First-principles data

formula  space group  case  measured  theory  remark  result
1T-TaSe2  P-3m1, #164  -1% [1-100] uniaxial strain  -  HSE06+D3(BJ)  -  lowest ω_opt(Γ) (< 0 if imaginary) 165.0 cm⁻¹
tetragonal MgBaPF  P4/nmm, #129  -  -  r²SCAN  -  ε(0) 13.3
TaNb2S6H3  Cm  -  -  HSE06+D3(BJ)  without LO-TO splitting  highest phonon wavenumber at q = 0 (without LO–TO splitting) 1562 cm⁻¹
tetragonal V2HfCaO8  I-4m2, #119  -  -  PET-MAD-S 1.6 (machine-learned potential)  -  bulk modulus 150 GPa
monoclinic NiRhHg3Mg  C2/m, #12  under 8 GPa pressure  -  optB88-vdW  -  volume 19.3 Å³ per atom
ZrTiZnN  P2/m  -  -  HSE06  -  average DOS within approximately ±0.4 eV of the Fermi level 0.385 states/eV per atom; G_H 84.99 GPa; modulus of elasticity (Hill average) 211.3 GPa; maximum zone-centre phonon frequency ω_max of the modelled cell 615.4 cm⁻¹; mixing enthalpy with respect to R-3m Ti2ZnN and R-3m Zr2ZnN 64.06 meV per atom; Hill-averaged Poisson ratio 0.243
Al2PSb  Pmc21  +0.5% biaxial strain in the (001) plane  -  r²SCAN  -  lattice constant a 4.121 angstrom; lattice parameter b 7.151 angstrom; lattice constant c 6.738 angstrom; density 3.457 g/cm^3; average nearest-neighbor distance 2.459 angstrom; minimum first-shell distance around Al 2.385 angstrom
2H-WSe2  -  biaxial ε_∥ = +1.5%, (0001) plane  unstrained WSe2 (P63/mmc): volume = 20.15 Å³/atom (diffraction)  GFN1-xTB (tight binding)  -  volume 19.3 Å³ per atom
MgO  P42/mnm  -  MgO (Fm-3m): band gap = 7.83 eV  HISS  -  calculated E_g (direct) 6.085 eV
trigonal HgCd3STe3  P3m1, #156  -0.5% [11-20] uniaxial strain  -  SOGGA11  -  strain energy 0.166 meV per atom; axial stress under uniaxial loading (tensile positive) -0.177 GPa
monoclinic Mo5Sc  C2/m, #12  under 6 GPa pressure  -  PBEsol  -  volume 15.4 Å³ per atom
CaZnBi  I4/mmm  -  -  HSE06  -  volume 26.3 Å³ per atom